{"formula": "Cd3HgS4", "sg": "P-4m2, #115", "case": "Sb_S defect (next to 4 Cd), 1 out of 16", "xc": "DFT-HSE06", "remark": "doubtful", "theoretical max. energy gap near EF [eV]": 0.343, "net spin magnetisation per cell [μB]": 1, "highest spin magnetic moment among all atomic sites [μB]": 0.432}
{"formula": "Sc3AlN4", "sg": "Pmmm, #47", "case": "Pb_Sc defect (site 2 of 2), 1 out of 12", "xc": "vdW-DF-cx", "theoretical max. energy gap near EF [eV]": 0.635, "theoretical HOMO-LUMO gap [eV]": 0.000}
{"formula": "Chevrel-phase Mo3Se4", "case": "N_Se defect (3-fold site), 1 out of 16", "observed": "undoped Mo3Se4 (Chevrel phase, R-3): band gap 0 eV (a metal, no gap)", "xc": "DFT-HSE06", "theoretical max. energy gap near EF [eV]": 0.919, "theoretical HOMO-LUMO gap [eV]": 0.000}
{"formula": "Pd2GeO6", "case": "nanosheet", "xc": "DFT-PBEsol", "theoretical max. energy gap near EF [eV]": 1.613, "theoretical HOMO-LUMO gap [eV]": 1.613}
{"formula": "Sr3PbTe4", "sg": "P4/mmm, #123", "case": "neutral V_Pb defect, simulation box of 32 atoms", "xc": "DFT-HSE06", "theoretical max. energy gap near EF [eV]": 1.525, "theoretical HOMO-LUMO gap [eV]": 0.366}
{"formula": "SrV4O10", "sg": "P-1, #2", "case": "Pt_V defect (site 3 of 4), 1 out of 8", "xc": "r2SCANh", "remark": "doubtful", "theoretical max. energy gap near EF [eV]": 1.349}
{"formula": "LiH2AsOF6", "sg": "Imma, #74", "case": "neutral V_Li defect, simulation box of 44 atoms", "xc": "OFR2", "theoretical max. energy gap near EF [eV]": 5.168, "theoretical HOMO-LUMO gap [eV]": 0.000}
{"formula": "silver tetraiodomercurate", "sg": "I-4, #82", "case": "neutral V_I defect, simulation box of 35 atoms", "observed": "Ag2HgI4 (I-4): band gap 2.45 eV (nanostructure, diffuse reflectance)", "xc": "r2SCANh", "theoretical max. energy gap near EF [eV]": 1.017, "net spin magnetisation per cell [μB]": 1, "highest spin magnetic moment among all atomic sites [μB]": 0.227}
{"formula": "TlSnCl3", "sg": "R-3", "xc": "r2SCAN+rVV10", "theoretical max. energy gap near EF [eV]": 3.501, "theoretical HOMO-LUMO gap [eV]": 3.501}
{"formula": "LaSe2", "sg": "Pma2", "observed": "LaSe2 (P21/c): band gap 1.06 eV (film, optical transmission)", "xc": "DFT-HSE06", "theoretical max. energy gap near EF [eV]": 0.675, "theoretical HOMO-LUMO gap [eV]": 0.675}
{"formula": "lutetium pyrosilicate", "sg": "C2/m, #12", "case": "Ir_Lu defect, 1 out of 6", "observed": "undoped Lu2Si2O7 (C2/m): optical gap 7.15 eV (10 K, exciton peak in synchrotron VUV luminescence excitation)", "xc": "DFT-HSE06", "theoretical max. energy gap near EF [eV]": 4.401, "theoretical HOMO-LUMO gap [eV]": 4.401}
{"formula": "BeAg2GeSe4", "sg": "I-4, #82", "xc": "PBEsol0", "theoretical max. energy gap near EF [eV]": 2.242, "theoretical HOMO-LUMO gap [eV]": 2.242}
{"formula": "δ-strontium metasilicate", "case": "Na_Sr defect (site 3 of 3), 1 out of 6", "xc": "DD-r2SCANH", "theoretical max. energy gap near EF [eV]": 5.692, "theoretical HOMO-LUMO gap [eV]": 2.215, "net spin magnetisation per cell [μB]": 1, "highest spin magnetic moment among all atomic sites [μB]": 0.630}
{"formula": "2H delafossite copper aluminum oxide", "case": "Na_Cu defect, with 5.56% sodium", "xc": "DD-RSH-CAM", "theoretical max. energy gap near EF [eV]": 4.320, "theoretical HOMO-LUMO gap [eV]": 4.320}
{"formula": "antiperovskite Ca3SnO", "sg": "Pm-3m, #221", "xc": "HSE12+SOC", "theoretical max. energy gap near EF [eV]": 0.408, "theoretical HOMO-LUMO gap [eV]": 0.408}
{"formula": "Ge8S3Te5", "sg": "Cm, #8", "case": "neutral Li_i defect, simulation box of 32 atoms", "xc": "DFT-HSE06", "theoretical max. energy gap near EF [eV]": 0.437, "theoretical HOMO-LUMO gap [eV]": 0.000}